According to rVV10, sodium hexafluoroarsenate [#148] has a computed band gap of 5.0 eV. According to GGA-PBEsol, CaCo2O6 [#162] has a lowest optical phonon at the zone centre (negative if imaginary) of 178.2 cm⁻¹. At the HSE level, CaInLi2S4 [#121] shows an energy of formation of -1.1 eV per atom. According to CHGNet 0.3.0 (machine-learned potential), CoNiCuSn2 [P3m1] (-2% biaxial strain in the (11-20) plane) has a lowest optical phonon at the zone centre (negative if imaginary) of 58.54 cm⁻¹. At the MACE-MPA-0 (machine-learned potential) level, Ir2RhAl3 [Cmmm] (+2% biaxial strain in the (001) plane, other dimensions held) (remark: without LO-TO splitting) shows a top optical phonon of 298 cm⁻¹. According to GGA-PBEsol, F6NiSr [#166] (pressurized to 8 GPa) has a volume of 11 Å³ per atom. Measurements on F6NiSr (R-3m) at ambient pressure find a volume of 12.02 Å³/atom (diffraction). At the r²SCAN level, AlW2 [#140] shows a volume of 15 Å³ per atom. According to rVV10, La2SeF2Cl2 [R-3m] has an energy of formation of -3.2 eV per atom. At the MACE-MPA-0 (machine-learned potential) level, La2NiRh3 [#166] (remark: without LO-TO splitting) shows a top optical phonon of 216 cm⁻¹. According to N12, In2SSn [#122] has an energy of formation of -0.1 eV per atom. At the LDA+U level, Gd3OZr [#115] (-3% uniaxial deformation along [001]) shows a density of states within about 0.4 eV of the Fermi level of 0.920 states/eV per atom and a largest spin moment on one atom of 6.986 μB. At the r²SCAN level, KInO2 [R-3m] (remark: without LO-TO splitting) shows a top optical phonon of 488 cm⁻¹. At the r2SCAN+SOC level, CaPt2Y [#5] shows a density of states within about 0.4 eV of the Fermi level of 0.447 states/eV per atom. At the r²SCAN level, GeO4Sn [#119] ((001)-plane biaxial strain: -1.6%) shows a strain normal to the (001) plane of 1.841 %. At the r²SCAN level, half-Heusler TiPtGe [F-43m] (+1.6% biaxial strain in the (001) plane, other dimensions held) shows a mean distance to the nearest neighbour of 2.604 Å, a shortest distance from Pt to its first shell of neighbours of 2.604 Å and a longest distance from Pt to its first shell of neighbours of 2.604 Å. According to HSE, CaCrMnP2 [#119] ((100)-plane biaxial strain: -3%) has a density of states within about 0.2 eV of the Fermi level of 0.315 states/eV per atom, a spin polarisation near the Fermi level of 25.80 %, a largest spin moment on one atom of 3.770 μB, an energy relative to the unstrained cell of 11.33 meV/atom and a mean in-plane stress, positive in tension of -3.423 GPa. At the GGA-PBEsol level, Pt3S2Se2Te2 [#8] shows a mean distance from Se to its 3 nearest neighbours of 2.552 Å. At the r2SCAN+rVV10 level, F8OW2 [#12] ((001)-plane biaxial strain: +1.2%) shows an energy relative to the unstrained cell of 0.276 meV/atom and a mean in-plane stress, positive in tension of 0.266 GPa. At the vdW-DF3-opt2 level, CGeTi2 [#166] shows a volume of 13 Å³ per atom. At the HSE level, H6Mn2Sr [#191] shows a lowest optical phonon at the zone centre (negative if imaginary) of 110.9 cm⁻¹. According to r2SCAN+D3(BJ)-ATM+SOC, Bi2S3SbSc6 [#12] (+0.8% uniaxial deformation along [010]) has a volume of 21 Å³ per atom. At the r2SCAN+rVV10 level, Cd2ClI5Mn [#8] shows a lattice constant a of 7.132 Å, a lattice constant b of 12.49 Å, a lattice constant c of 6.820 Å, a density of 5.194 g/cm³, a mean distance to the nearest neighbour of 2.793 Å and a β of the conventional cell of 90.56 °. At the GGA-PBEsol level, Au2MgSe2SiTe2 [#5] (lattice fixed to that of Au2CdSiSe2Te2) (remark: doubtful) shows a mean electronic relative permittivity of 11.64 and a long-wavelength refractive index (mean over directions) of 3.411. According to OFR2, Fe2MnPt [#139] (remark: not the ground state) has a net moment of 2.2 μB per atom.